Computed values

| compound | symmetry | case | functional | result | expt. |
|---|---|---|---|---|---|
| tetragonal SnCdS2 | P4mm | pressurized to 1 GPa | rev-vdW-DF2 | DOS within ~0.2 eV of EF 0.183 states/eV per atom; ⟨vF⟩ 3.915 10⁵ m/s | - |
| fct iron platinum | - | - | DFT (LDA) | DOS within ~0.2 eV of EF 0.664 states/eV per atom; ⟨vF⟩ 5.046 10⁵ m/s; spin polarization around the Fermi energy -36.40 %; maximum spin magnetic moment on a single atom 2.820 μ_B | ordered moment 2.8 μB (for Fe, by neutron diffraction, on a bulk sample) |